[DFT-PBEsol] LaPdGe2Si (I4mm): calculated Eg = 0.00 eV
[SevenNet-0+D3(BJ) (machine-learned potential)] Al₃InO₄Cl₄ (Fmm2): incompressibility = 40 GPa
[PET-OMAD-S (machine-learned potential)] GaAlS₂Se (Cm): heat of formation = -0.80 eV per atom
[DFT-r2SCAN] silicon (Ia-3), under biaxial strain of +1% in the (110) plane: calculated Eg = 0.00 eV [lab value: unstrained Si (Ia-3): band gap = 0.03 eV (far-infrared transmission)]
[CAM-B3LYP] Cd₃Mn₂SeTe₄ (I-4m2), lattice fixed to that of Cd₃Zn₂SeTe₄: highest spin magnetic moment among all atomic sites = 4.590 μB
[DFT-r2SCAN] MgCd₃Hg₂Te₆ (P3m1), uniaxial [1-100] strain of +1.2%: lattice constant a = 4.663 Å, length of lattice vector c = 22.67 Å, volumetric mass density = 5.997 g/cm^3, average nearest-neighbour interatomic distance = 2.834 Å, shortest Hg–neighbor distance in the first coordination shell = 2.843 Å, longest Hg bond length in the first coordination shell = 2.856 Å
[HSEsol] MgPd₂Cd₃ (P6/mmm): cell volume per atom = 19.7 Å³ per atom
[DFT-HSE06] Ag2Zn (I4/mmm), +2.4% biaxial strain in the (100) plane, other dimensions held: frequency of the lowest Γ-point optical mode (negative values denote imaginary frequencies) = 77.00 cm^-1
[DFT-r2SCAN] MgNbPd₆ (P4/mmm): bulk resistivity at room temperature = 15.9 uOhm cm
[DFT-r2SCAN] Ga4BSb5 (I-4): heat of formation = -0.08 eV per atom
[DFT-r2SCAN] AuCuIn2Te4 (I-42m) (remark: without LO-TO splitting): highest optical phonon frequency at Γ = 173 cm^-1
[DFT-PBEsol] CeFeGe₃ (I4mm) (remark: without LO-TO splitting): highest optical phonon frequency at Γ = 333 cm^-1
[DFT-PBEsol] CoRh₃Si₈ (Pm-3m): incompressibility = 171 GPa
[DFT-r2SCAN] CdCuZn₂ (P4/mmm): mean density of states in a window of roughly ±0.2 eV centred on EF = 0.183 states/eV per atom, direction-averaged Drude plasma frequency = 8.323 eV, basal-plane Drude plasma energy ħω_p = 8.585 eV, unscreened plasma frequency along c = 7.771 eV, direction-averaged resistivity scaling figure of merit (ρ0λ) = 11.05 10⁻¹⁶ Ω m², ρ0λ within the basal plane = 10.44 10⁻¹⁶ Ω m²
[DFT-PBEsol] InGaAl₄P₆ (P3m1), under biaxial strain of -1% in the (0001) plane: frequency of the lowest Γ-point optical mode (negative values denote imaginary frequencies) = 44.46 cm^-1, mean high-frequency relative permittivity = 9.037, directionally averaged long-wavelength refractive index = 3.006
[DFT-PBEsol] CsKS (R-3m): incompressibility = 17 GPa
[DFT-PBEsol] Cs₂PbClBr₅ (I4mm) (remark: doubtful: the gap is so narrow that the bands may be inverted): reciprocal of the direction-averaged inverse hole effective mass = 1.075 mₑ
[DFT-PBEsol] Zn₂Si₂PAs₃ (C2), under biaxial strain of +2% in the (001) plane (remark: doubtful): ε(0) = 14.4
[Stillinger-Weber (force field)] Cd₂HgZnTe₄ (P-4m2): polycrystalline shear modulus in the Voigt-Reuss-Hill approximation = 18.33 GPa, VRH Young's modulus = 48.43 GPa, C11 = 74.54 GPa, C12 = 27.27 GPa, C13 = 34.66 GPa, C33 = 63.18 GPa
[HSE12] VWIrAu (Pmmm): cell volume per atom = 14.6 Å³ per atom
[DFT-HSE06] SrMg₂Sb₂O₈ (R-3), lattice fixed to that of SrMg₂P₂O₈: calculated direct gap Eg,dir = 4.256 eV
[DFT-PBEsol] NaFeO3 (R-3c) (remark: not the ground state): ΘD (elastic) = 628.9 K
[DFT-r2SCAN] HfWSi₂C₄ (P3m1): volumetric mass density = 7.891 g/cm^3, average nearest-neighbour interatomic distance = 1.952 Å, lattice constant a = 3.206 Å, length of lattice vector c = 11.03 Å, average nearest-neighbor distance at the 4-coordinate Hf site = 2.133 Å
[DFT-HSE06] Nb₂Ru (P-3m1) (remark: without LO-TO splitting): highest optical phonon frequency at Γ = 256 cm^-1